SrCuSeF [P4/nmm], -0.75% biaxial strain in the (001) plane; RS-DDH; computed minimum direct band gap 2.640 eV; median energy of optical transitions 7.270 eV; vs measured: SrCuSeF (P4/nmm): optical gap 2.8 eV (at an unstated temperature, by optical transmission, on a film)
LuCuO₃ [Pbcm, no. 57], under +2.25% shear between [010] and [001]; HSE06; computed minimum direct band gap 2.613 eV; median energy of optical transitions 4.864 eV